DFT results

the tetragonal IrRhNi2Al4(1 1 0) surface (P4/mmm) (10.4-Å-thick slab) was studied in hybrid DFT (HSE06), where its DOS within ~0.2 eV of E_F equals 0.307 states/eV per atom. Within DFT (r2SCAN), the orthorhombic MnRh6Al5(0 1 0) surface (Cmmm) (6.3-Å-thick slab) is found to have a computed VBM–CBM gap of 0.00 eV. rhombohedral Co2Cu2Al (R-3m) was studied in PBEsol+DMFT, where its largest local d moment surviving at long times in the paramagnet equals 0.375 μB and its largest instantaneous d-shell magnetic moment equals 1.457 μB. Within HSE12s, a freestanding sheet of monoclinic Ge4Se3Te (P2_1/m) (2 monolayers) is found to have an ionization energy of 4.89 eV. Within DFT-PBEsol, Nb substituting for Gd in M-type GdTaO4 (C2/c) (1 in 4) is found to have a computed maximum bandgap in the neighbourhood of the Fermi energy of 2.995 eV and a computed energy of the lowest unoccupied state relative to the highest occupied state of 0.000 eV. Within r2SCAN+SOC, the tetragonal LaRhAsF(1 0 0) surface (P4/nmm) (12.0-Å-thick slab) is found to have a specific surface energy of 1.03 J/m^2. Within DFT (r2SCAN), tetragonal Hf2TiGe2 (P4/mbm) is found to have a bulk modulus of 145 GPa. Within DFT-PBEsol, a neutral Ta vacancy (next to 8 Mo and 6 Ta) in tetragonal Ta3Mo5 (I4mm) (calculated in a cell of 32 atoms) is found to have a DOS within ~0.4 eV of E_F of 0.636 states/eV per atom. The (100) surface of Sn4GeTe5 (I4) (19.7 Å film) was studied in DFT-PBEsol, where its E_vac − E_CBM equals 3.88 eV. the monoclinic AgZn4(1 1 0) surface (C2/m) (10.5-Å-thick slab) was studied in vdW-DF-cx (remark: doubtful: it includes the strain energy of another functional's geometry), where its specific surface energy equals 1.05 J/m^2. The (110) surface of RuIr5 (P4/mmm) (7.6 Å film) was studied in r2SCAN+SOC, where its DOS within ~0.2 eV of E_F equals 1.190 states/eV per atom. The (010) surface of NaHClBr (Cm) (8.8 Å film) was studied in TASK, where its ionization energy equals 7.18 eV. Sr incorporated on the In sublattice in β-InSe (substituted fraction x = 1/16) was studied in r2SCAN+D3(BJ), where its total magnetic moment per cell equals 0.995 μB and its maximum atom-resolved spin moment equals 0.187 μB. A neutral Pt vacancy (site 2 of 5) in tetragonal RuPt14Pd (P4/mmm) (calculated in a cell of 32 atoms) was studied in GAM, where its DOS within ~0.4 eV of E_F equals 1.576 states/eV per atom. C incorporated on the N sublattice (site 1 of 4) in orthorhombic GaAl6N7 (Imm2) (C doping level: 7.14%) was studied in hybrid DFT (HSE06), where its computed maximum bandgap in the neighbourhood of the Fermi energy equals 1.900 eV, its computed energy of the lowest unoccupied state relative to the highest occupied state equals 1.300 eV, its total magnetic moment per cell equals 1 μB and its maximum atom-resolved spin moment equals 0.343 μB. Within MACE-MPA-0 (machine-learned potential), a neutral Y vacancy in trigonal YAuIn (P31m) (27-atom supercell, referenced to the pure elements) is found to have a formation enthalpy of 2.84 eV. Within DFT-PBEsol, the rhombohedral ScZrPSe(11-20) surface (R3m) (3.7-Å-thick slab) is found to have a specific surface energy of 1.32 J/m^2. Within PBEsol+DMFT, L10 NiPt (P4/mmm) is found to have a largest local d moment surviving at long times in the paramagnet of 0.326 μB and a largest instantaneous d-shell magnetic moment of 1.065 μB. A sheet of RhTeBr (P21/m) (4 layers) was studied in HSE12s, where its computed lowest direct bandgap equals 1.594 eV. the monoclinic Pb2SO4F2(0 0 1) surface (C2/c) (16.4-Å-thick slab) was studied in MS0, where its E_vac − E_CBM equals 1.83 eV. Within rev-vdW-DF2, tetragonal PuOI (P4/nmm) is found to have an atomic volume of 24.0 A^3/atom. Measurements on it find a volume of 24.97 Å³/atom (diffraction). Within HSEsol, the rhombohedral LaAu4AgGa2(11-20) surface (R-3m) (4.4-Å-thick slab) is found to have a computed VBM–CBM gap of 0.00 eV. the monoclinic Cd2HgTe3(0 1 0) surface (Cc) (13.8-Å-thick slab) was studied in optB88-vdW, where its E_vac − E_CBM equals 4.41 eV. Neutral Ti on the Ta site in tetragonal Ti2Ta2Co (I4/mmm) (calculated in a cell of 25 atoms) was studied in DFT-PBEsol (remark: doubtful), where its total magnetic moment per cell equals 1.111 μB. rhombohedral SnGe3S2Se2 (R3m) was studied in DFT-PBEsol, where its elastic stiffness constant C44 equals 39.88 GPa, its Hill-averaged Poisson ratio equals 0.240, its longitudinal sound velocity v_l (polycrystalline) equals 4.105 km/s, its transverse acoustic velocity v_T in polycrystalline form equals 2.400 km/s and its elastic-constant Debye temperature T_D equals 284.2 K. the monoclinic Pb4S3Se(0 1 0) surface (P2_1/m) (6.3-Å-thick slab) was studied in hybrid DFT (HSE06), where its specific surface energy equals 0.43 J/m^2. Within DFT (r2SCAN), a neutral Li interstitial in Sr4P2ClBr (P2/m) (32-atom cell) is found to have a maximum change in position of a host atom of 0.321 Å. Within DFT (r2SCAN), tetragonal Hf2FePtSb2 (I-42d) (remark: doubtful) is found to have an effective mass of electrons of 2.52 m_0. Within DFT (r2SCAN), Zr incorporated on the Cu sublattice in delafossite CuGaO2 (Zr doping level: 7.69%) (remark: doubtful: the moment doesn't fit the electron count, so bands are partly filled on this k-mesh) is found to have a total magnetic moment per cell of 2.527 μB and a maximum atom-resolved spin moment of 0.579 μB. the tetragonal TiVAl2(1 0 0) surface (I4/mmm) (11.6-Å-thick slab) was studied in DFT (LDA), where its E_vac − E_F equals 4.38 eV. orthorhombic Sc4AlInN6 (Cmmm) was studied in hybrid DFT (HSE06), where its atomic volume equals 11.1 A^3/atom. VZnPt7 (Imm2) was studied in MACE-MPA-0 (machine-learned potential), where its formation energy equals -0.35 eV per atom.